DFT results

Formula & Space group & System & Theory & Remark & Result & experiment \\
\hline
NiAs-type CrTe & P6$_3$/mmc, No. 194 & under uniaxial strain of +2% in the [11$\bar{2}$0] direction & MACE-MPA-0 (machine-learned potential) & - & E$_{strained}$ − E$_{unstrained}$ 1.635 meV/atom; uniaxial normal stress (compression negative) 1.134 GPa & - \\
GeSnO3 & Amm2 & - & GGA-PBE & - & crystal density 5.720 g/cm3; average nearest-neighbor distance ⟨d$_{NN}$⟩ 1.985 Å; lattice parameter along the a axis 4.015 Å; lattice constant b 5.830 Å; cell parameter along the c axis 5.936 Å; average nearest-neighbor distance at the 4-coordinate Sn site 2.040 Å & - \\
Sn$_2$SSe & Pmn2$_1$, No. 31 & - & r²SCAN & doubtful & electron effective mass m* 0.19 m0 & - \\
Co$_2$Ni$_2$Si$_7$Ge & Fmm2, No. 42 & - & GGA-PBEsol & - & density of states within about 0.4 eV of the Fermi energy 0.218 states/eV per atom & - \\
Ga4SeS3 & P3m1 & -0.8% biaxial strain in the (0001) plane & r2SCAN+D3(BJ) & - & E$_{strained}$ − E$_{unstrained}$ 1.421 meV/atom; average in-plane normal stress (+ tensile, − compressive) -1.178 GPa & - \\
Fe & Fm$\bar{3}$m, No. 225 & - & RPBE & doubtful & second-order elastic constant C$_{44}$ 238.8 GPa; VRH Poisson's ratio 0.239; v$_L$ (polycrystal) 7.463 km s⁻¹; polycrystalline transverse sound velocity 4.369 km s⁻¹; θ$_D$ from elastic constants 659.1 K & Fe (Im-3m): Poisson's ratio 0.279 (polycrystal), longitudinal speed of sound 5.81 km/s (polycrystal, 300 K), transverse speed of sound 3.23 km/s (polycrystal, 293 K); Fe (α, bcc, Im-3m): Debye temperature 467 K \\
zinc-blende GaP & F-43m & at 3 GPa & PBE0@PBE & - & theoretical lowest direct bandgap 3.809 eV & GaP (F-43m) at ambient pressure: smallest direct gap 2.88 eV (0 K) \\
ZnIn2Se4 & I-4 & +0.75% biaxial strain in the (001) plane & r²SCAN & - & atomic volume 27.7 Å^3/atom & unstrained ZnIn2Se4 (I-4): volume 26.60 Å³/atom (diffraction) \\
GaAlO$_3$ & R3m, No. 160 & - & GGA-PBE & - & hole effective mass (harmonic mean over directions) 0.798 m0 & - \\
LiGa & Fd-3m & - & SevenNet-l3i5 (machine-learned potential) & - & atomic volume 15.3 Å^3/atom & volume 14.67 Å³/atom (diffraction) \\
BaSrRuO$_4$ & I4mm, No. 107 & (001) in-plane biaxial strain of +1% & GGA-PBE & - & atomic volume 15.2 Å^3/atom & - \\
TaWSSe3 & P3m1 & - & PBE+D3(BJ) & - & lattice parameter along the a axis 3.319 Å; cell parameter along the c axis 12.54 Å; crystal density 8.795 g/cm3; average nearest-neighbor distance ⟨d$_{NN}$⟩ 2.524 Å; distance from tungsten to the closest atom in its first coordination shell 2.434 Å; longest W bond length in the first coordination shell 2.552 Å & - \\
PtCu$_2$ & P$\bar{3}$m1, No. 164 & (0001) in-plane biaxial strain of +0.5% & PET-MAD-S 1.6 (machine-learned potential) & - & lowest zone-center optical phonon frequency (negative if imaginary) 84.21 cm⁻¹ & - \\
HfZrTiN$_3$ & P3m1, No. 156 & - & GGA-PBE & - & density of states within about 0.2 eV of the Fermi energy 0.357 states/eV per atom & - \\
HgZn4S4Se & R3m & - & MACE-MPA-0 (machine-learned potential) & - & incompressibility 61 GPa & - \\
TaWMo2N4 & P3m1 & -0.5% uniaxial strain along [0001] & GGA-PBEsol & - & density of states within about 0.2 eV of the Fermi energy 0.344 states/eV per atom; E$_{strained}$ − E$_{unstrained}$ 0.657 meV/atom; uniaxial normal stress (compression negative) -3.490 GPa & - \\
W & - & - & EAM (force field) & - & atomic volume 15.8 Å^3/atom & volume 15.85 Å³/atom (298 K, diffraction) \\
GeSi$_4$C$_4$Sn & P3m1, No. 156 & (11$\bar{2}$0) in-plane biaxial strain of -0.8% & SevenNet-0 (machine-learned potential) & - & atomic volume 13.3 Å^3/atom & - \\
TaNb3Mo2C3 & P3m1 & - & GGA-PBE & - & theoretical band gap 0.00 eV & - \\
ZnO & - & under uniaxial strain of +1.5% in the [11$\bar{2}$0] direction & GW (G0W0@PBE) & - & theoretical lowest direct bandgap 1.954 eV & unstrained ZnO (P63mc): band gap 3.37 eV (300 K) \\
zinc-blende BP & F-43m & +2.4% biaxial strain in the (001) plane, other dimensions held & PBE0@PBE & - & theoretical band gap 2.31 eV & unstrained BP (F-43m): band gap 2.1 eV \\
Li$_2$Mn$_3$NbO$_8$ & C2/m, No. 12 & - & vdW-DF & - & atomic volume 11.5 Å^3/atom & - \\
TaNbO$_4$ & P2$_1$/c, No. 14 & - & RPBE & - & density of states within about 0.4 eV of the Fermi energy 0.467 states/eV per atom & - \\
FeO & Fm$\bar{3}$m, No. 225 & - & DFT-LDA & - & atomic volume 9.1 Å^3/atom & volume 10.12 Å³/atom (298 K, diffraction) \\